PET-OMat-S (machine-learned potential) gives tetragonal HfZr3Cu2 (P4mm, tetragonal) a volume of 19.2 Å³/atom.
Experiment gives unstrained PdTe2 (P-3m1) a volume of 23.90 Å³/atom (113 K, diffraction). DFT-LDA gives CdI2-type palladium ditelluride (-1.5% [0001] uniaxial strain) a volume of 23.2 Å³/atom.